* rutile SnO2, (001)-oriented surface, film 4.8 angstroms in thickness: PBE0@PBE calculated smallest direct gap 3.048 eV [measured: bulk SnO2 (P42/mnm): band gap 3.64 eV]
* ordered In0.5Ga0.5N (Cm): PBE0@PBE calculated smallest direct gap 2.122 eV [measured: In0.5Ga0.5N (alloy, wurtzite, P63mc): band gap 1.75 eV (film, 295 K, optical absorption)]
* diamond cubic Si (Fd-3m), (110)-oriented surface, H-terminated 5.8 Å slab: HSE calculated smallest direct gap 2.222 eV [measured: bulk Si (Fd-3m): smallest direct gap 3.4 eV (300 K)]
* MgCdSTe (R3m): r²SCAN calculated smallest direct gap 1.135 eV
* cubic InP (F-43m), (110)-oriented surface, film 22.9 angstroms in thickness: HSE06@PBE calculated smallest direct gap 1.569 eV [measured: bulk InP (F-43m): band gap 1.34 eV (298 K)]
* ordered PbS0.5Se0.5 (R-3m): HSE calculated smallest direct gap 0.936 eV [measured: PbS0.5Se0.5 (alloy, Fm-3m): band gap 0.33 eV (300 K)]
* rock-salt KCl (Fm-3m), (001) surface, 9.4 Å film: GGA-PBE calculated smallest direct gap 4.926 eV [measured: bulk KCl (NaCl structure, Fm-3m): band gap 8.5 eV (approximate value)]
* gamma-AlLiO2, (001)-oriented surface, film 9.4 angstroms in thickness: HSE06@PBE calculated smallest direct gap 5.515 eV
* zinc-blende AlP (F-43m), (110) surface, 3.9 Å film: revPBE+D3(BJ) calculated smallest direct gap 2.478 eV [measured: bulk AlP (F-43m): smallest direct gap 3.6 eV (298 K, at zone centre)]
* NbTaLi2O6 (R-3): r2SCAN+D3(BJ)-ATM calculated smallest direct gap 3.468 eV
* Si3Ge2Sn (P3m1): HSE06@PBE calculated smallest direct gap 0.803 eV
* HfSiC2 (P3m1), (11-20) surface, 8.2 Å film: HSE06@PBE calculated smallest direct gap 1.195 eV
* Zr2IrAuSn2 (R3m): LDA calculated smallest direct gap 1.474 eV
* ordered GeSe0.5Te0.5 (P21/m), two-dimensional (2D) nanosheet, N = 2 layers: GGA-PBEsol calculated smallest direct gap 0.861 eV
* AlInO3 (P63/mmc), (10-10)-oriented surface, film 11.3 angstroms in thickness: HSE06@PBE calculated smallest direct gap 3.051 eV
* ordered InTe0.5Se0.5 (R3m), two-dimensional (2D) nanosheet, N = 2 layers: LDA calculated smallest direct gap 0.836 eV